First-principles data

DFT (PBEsol) gives tetragonal NbAl (I4_1/amd) a V/N of 16.5 Å³/atom.
DFT (r2SCAN) predicts that Sc3YN (Pm-3m) has a V/N of 20.0 Å³/atom.
GFN1-xTB (tight binding) gives orthorhombic ordered Si0.5Ge0.5 (Pmma) a V/N of 23.1 Å³/atom.
GFN1-xTB (tight binding) predicts that trigonal ordered In0.5Al0.5P (P3m1) (biaxial ε∥ = -4.5%, (0001) plane) has a V/N of 22.3 Å³/atom.
Tersoff (force field) gives 3C-SiC (F-43m) (-2% uniaxial strain along [001]) a V/N of 10.3 Å³/atom. Experimentally, unstrained SiC (F-43m) has a volume of 10.35 Å³/atom (diffraction).
MS2 predicts that tetragonal ordered Mg0.5Hg0.5S (P-4m2) (-3% uniaxial strain parallel to [001]) has a V/N of 24.1 Å³/atom.
WC gives BN (F-43m) (-2% biaxial strain in the (110) plane) a V/N of 5.7 Å³/atom. Experiment gives unstrained BN (F-43m) a volume of 5.91 Å³/atom (diffraction).
DFT (r2SCAN) predicts that IrAu (P-6m2) has a V/N of 15.9 Å³/atom.
r2SCAN+rVV10 predicts that hexagonal lithium peroxide (4.5 GPa) has a V/N of 7.5 Å³/atom. In the lab, LiO (P63/mmc) at ambient pressure shows a volume of 8.37 Å³/atom (diffraction).
PET-OMAD-S (machine-learned potential) predicts that hcp magnesium (P6_3/mmc) has a V/N of 22.4 Å³/atom. Experimentally, Mg (P63/mmc) has a volume of 23.79 Å³/atom (diffraction).
DFT (PBE) predicts that HfNiGe (F-43m) (-2.4% biaxial strain in the (001) plane) has a V/N of 16.3 Å³/atom.
PET-OMat-S (machine-learned potential) gives W5Ti3 (R32) a V/N of 16.4 Å³/atom.
PET-MAD-S 1.6 (machine-learned potential) predicts that rhombohedral AlBN2 (R3m) has a V/N of 8.2 Å³/atom.
DFT (PBE) predicts that cubic silver bromide (F-43m) has a V/N of 31.5 Å³/atom. Measurements on AgBr (Fm-3m) find a volume of 24.04 Å³/atom (diffraction).
DFT (PBE) gives B2 cobalt aluminide (Pm-3m) a V/N of 11.6 Å³/atom.
DFT (LDA) gives bcc potassium a V/N of 58.4 Å³/atom. When K (Im-3m) is measured, the volume is 71.77 Å³/atom (66 K, diffraction).
DFT (PBEsol) predicts that Ca2ZnN2 (I4/mmm) (at 4 GPa) has a V/N of 15.0 Å³/atom. Measurements on Ca2ZnN2 (I4/mmm) at ambient pressure find a volume of 16.26 Å³/atom (diffraction).
PW91 predicts that alpha-tin has a V/N of 36.8 Å³/atom. As measured, it has a volume of 34.19 Å³/atom (diffraction).
DFT (LDA) gives cubic zirconium oxysulfide (P2_13) a V/N of 14.8 Å³/atom. In experiments on it, the volume is 15.40 Å³/atom (diffraction).
r2SCAN+SOC gives cubic WRu2Pt (Fm-3m) a V/N of 14.7 Å³/atom.
DFT (PBE) predicts that B2 MgAg (Pm-3m) has a V/N of 18.5 Å³/atom. Experimentally, MgAg (Pm-3m) has a volume of 16.85 Å³/atom (diffraction).
Stillinger-Weber (force field) gives cubic ordered ZnS0.75Se0.25 (P-43m) a V/N of 20.8 Å³/atom.
DFT (r2SCAN) gives tetragonal Hf2ZrNbN4 (I-4m2) a V/N of 11.5 Å³/atom.
DFT (PBEsol) predicts that hexagonal Zr2TaSbN4 (P-6m2) has a V/N of 12.5 Å³/atom.